First-principles data

DFT-PBE gives the (001) face of alpha-cristobalite silicon dioxide in P41212, #92 (film thickness 6.9 Å) a computed smallest direct gap of 3.796 eV. As measured, bulk SiO2 (P42/mnm) has an optical gap of 8.75 eV (single crystal, 290 K, optical absorption threshold).
PW91 predicts that an I-on-Te substitution in a sheet of HfSeTe (I doping level: 14.3%) (remark: doubtful) has a work function of 4.53 eV.